Computed values

Within MACE-MPA-0 (machine-learned potential), Cd₃Hg₃Se₂Te₄ (space group No. 8) is found to have a volume per atom of 35 Å^3/atom. Ti2MnSe3S3 (space group Cm) was studied in rVV10, where its volume per atom equals 21 Å^3/atom. BaV₂O₅ (space group No. 12) was studied in PET-OMat-S (machine-learned potential), where its volume per atom equals 13 Å^3/atom. UNi₂Ge₂ (space group No. 139) was studied in GGA-PBEsol (remark: not the ground state), where its volume per atom equals 15 Å^3/atom. When UNi2Ge2 (I4/mmm) is measured, the volume is 15.96 Å³/atom (diffraction). Ba₆Re₂N₆O (space group No. 148) was studied in PET-OMat-S (machine-learned potential), where its volume per atom equals 23 Å^3/atom. BaPbMnO₄ (space group No. 107) was studied in GGA-PBEsol (remark: doubtful: it relaxed to a cell whose proportions differ from the given one's by over 8%), where its volume per atom equals 14 Å^3/atom. CdMg2ZnS4 (space group P3m1) (P3m1 order with 10% unlike pairs) was studied in SevenNet-l3i5 (machine-learned potential), where its volume per atom equals 23 Å^3/atom. Within GGA-PBEsol, RuAl2 (space group Fddd) is found to have a volume per atom of 14 Å^3/atom. Sn₂Ta₂SSe₇ (space group No. 156) (+0.8% biaxial strain in the (0001) plane) was studied in r2SCAN+D3(BJ), where its volume per atom equals 24 Å^3/atom. Within GGA-PBEsol, Zr4ZnC2Bi (space group P-6m2) (+1% biaxial strain in the (10-10) plane) is found to have a volume per atom of 18 Å^3/atom. Within MACE-MPA-0 (machine-learned potential), GaAl₆NAs₆ (space group No. 8) (+2.4% uniaxial strain along [100]) is found to have a volume per atom of 21 Å^3/atom. Within GGA-PBEsol, manganese tetraboride (space group No. 71) (-2.4% biaxial strain in the (100) plane) is found to have a volume per atom of 7 Å^3/atom. In experiments on unstrained MnB4 (C2/m), the volume is 7.33 Å³/atom (diffraction). Within HSE, potassium hexabromotellurate (space group No. 87) is found to have a volume per atom of 36 Å^3/atom. In the lab, K2TeBr6 (Fm-3m) shows a volume of 34.47 Å³/atom (diffraction). Within HSE, Sn₆CuTeSe (space group No. 174) is found to have a volume per atom of 26 Å^3/atom. Within PET-OMat-S (machine-learned potential), Y₃Li₄Ge₄ (space group No. 71) is found to have a volume per atom of 19 Å^3/atom. silver thioarsenate (space group No. 31) (at 2 GPa) was studied in r²SCAN, where its volume per atom equals 21 Å^3/atom. Experimentally, Ag3AsS4 (Pmn21) at ambient pressure has a volume of 22.33 Å³/atom (diffraction). stannous bromide (space group No. 62) was studied in rev-vdW-DF2, where its volume per atom equals 31 Å^3/atom. TiMnSb (space group P4/nmm) was studied in r²SCAN, where its volume per atom equals 17 Å^3/atom. BaMgLa2O5 (space group Immm) was studied in MACE-MPA-0 (machine-learned potential), where its volume per atom equals 16 Å^3/atom. CaFeIrGe2 (space group I-4m2) (-0.75% biaxial strain in the (100) plane) was studied in GGA-PBEsol, where its volume per atom equals 17 Å^3/atom. Within GGA-PBEsol, TiSi2O6 (space group C222) (at 5 GPa) is found to have a volume per atom of 15 Å^3/atom. InAg₂Sb (space group No. 11) was studied in r²SCAN, where its volume per atom equals 22 Å^3/atom. Within PET-OMAD-S (machine-learned potential), Cd₃HgS₄ (space group No. 38) is found to have a volume per atom of 26 Å^3/atom. Within r²SCAN, CsAuO (space group No. 139) is found to have a volume per atom of 27 Å^3/atom. As measured, CsAuO (I4/mmm) has a volume of 26.54 Å³/atom (diffraction).